formula & symmetry & system & experimental value & theory & remark & result \\
\hline
wurtzite cadmium selenide & P6_3mc & - & C33 = 83.6 GPa (hexagonal), C44 = 13 GPa, Poisson's ratio = 0.37, longitudinal speed of sound = 3.86 km/s (single crystal, 300 K, piezoelectrically active mode), transverse speed of sound = 1.59 km/s, Debye temperature = 180 K & LDA & - & C33 89.02 GPa; C44 13.12 GPa; Poisson's ratio from the Hill-averaged bulk and shear moduli 0.381; polycrystalline longitudinal sound velocity 3.696 km/s; transverse wave speed cT in a polycrystalline solid 1.621 km/s; Debye temperature from elastic constants 179.9 K \\
beta-Ge3N4 & P63/m & +1.6% uniaxial strain along [0001], other dimensions held & - & HSE06@PBE & - & computed band gap Eg 3.06 eV \\
Na5AsF2 & P4/mmm & at a pressure of 12 GPa & - & PBE+D3(BJ) & - & average volume per atom 15.0 A^3/atom \\
B1 cadmium sulfide & - & - & CdS (wurtzite, P63mc): bulk modulus = 62.6 GPa & r²SCAN+D3(BJ) & - & incompressibility 87 GPa \\
MgZnAl4O8 & F-43m & +1.5% biaxial strain in the (111) plane, other dimensions held & - & PBEsol & - & mean NN distance 1.938 Å; shortest O–neighbor distance in the first coordination shell 1.928 Å; longest O–X distance (X = first-shell neighbor) 1.977 Å \\
Zr4Ta4SiCN4 & C222 & - & - & PBEsol & - & average volume per atom 13.8 A^3/atom \\
Nb-W-Pt-Al compound Nb3W3PtAl & R3 & - & - & SevenNet-l3i5 (machine-learned potential) & - & C44 85.14 GPa; Poisson's ratio from the Hill-averaged bulk and shear moduli 0.350; polycrystalline longitudinal sound velocity 4.728 km/s; transverse wave speed cT in a polycrystalline solid 2.270 km/s; Debye temperature from elastic constants 297.2 K \\
Ag-Ni-Sn compound Ag2NiSn & Fm-3m & constrained to the Cu2NiSn lattice & - & LDA & - & electronic DOS in a window of about ±0.2 eV centered on the Fermi energy 0.355 states/eV per atom; average band velocity magnitude at EF 8.988 10⁵ m/s; largest on-site spin moment 0.000 μB \\
cubic SrTiO3 & Pm-3m & +3% biaxial strain in the (001) plane, other dimensions held & unstrained SrTiO3 (cubic perovskite, Pm-3m): highest zone-centre phonon = 546.1 cm⁻¹ (single crystal, 300 K, FTIR reflectivity) & PBEsol & without LO-TO splitting & highest-frequency Γ mode without LO–TO splitting 499 cm^-1 \\
LaScO3 & P2/m & - & - & PBEsol & - & shortest Sc nearest-neighbor distance 2.006 Å \\
ordered ReSe1.5Te0.5 & P3m1 & - & - & r2SCAN & - & magnetic moment 0.13 μB per atom \\
FeMnNi & Fmm2 & - & - & PBEsol & - & magnetic moment 0.00 μB per atom \\
ordered CdS0.5Se0.5 & P3m1 & -4.5% (0001) biaxial strain, out-of-plane dimension fixed & - & Stillinger-Weber (force field) & without LO-TO splitting & highest-frequency Γ mode without LO–TO splitting 391 cm^-1 \\
L10 FePd & P4/mmm & at 1.5 GPa & Fe0.5Pd0.5 (alloy, Fm-3m) at ambient pressure: saturation moment per atom = 1.604 μB & PBEsol & - & magnetic moment 1.61 μB per atom \\
Sc2In2Te3 (scandium indium telluride) & R-3m & - & - & PBE+D3(BJ) & - & E_form -0.37 eV per atom \\
hexagonal gallium nitride & - & +3% (0001) biaxial strain, out-of-plane dimension fixed & unstrained GaN (wurtzite, P63mc): electron mass = 0.2 m_e (300 K) & PBEsol & - & me* 0.12 m₀ \\
C2Si3 & R-3m & - & - & LDA & - & average volume per atom 11.3 A^3/atom \\
NaCl-type scandium bismuthide & - & +1% uniaxial deformation along [111] & - & r2SCAN & - & average volume per atom 27.3 A^3/atom \\
PdNi3Ge4 (palladium nickel germanide) & Pm & - & - & MACE-MPA-0 (machine-learned potential) & - & frequency of the lowest Γ-point optical mode (negative values denote imaginary frequencies) 86.62 cm^-1 \\
Na2CuCl3 (sodium copper chloride) & P-3m1 & at a pressure of 12 GPa & - & LDA (VWN) & - & computed lowest direct band-gap energy E_dir 2.559 eV \\
Au-Pd-In compound AuPd3In4 & P3m1 & constrained to the AuCu3In4 lattice & - & PBEsol & - & computed band gap Eg 0.00 eV \\
wurtzite silicon carbide & - & (0001) in-plane biaxial strain of +0.75% & unstrained SiC (P63mc): volume = 10.34 Å³/atom (diffraction) & r2SCAN & - & average volume per atom 10.5 A^3/atom \\
ordered Mg0.75Zn0.25O & R3m & (0001) in-plane biaxial strain of +1% & - & rigid-ion Morse (force field) & - & average volume per atom 9.6 A^3/atom \\
Ni-Au-Sn compound NiAuSn8 & C222 & (001) in-plane biaxial strain of +1% & - & optB88-vdW & - & computed band gap Eg 0.00 eV \\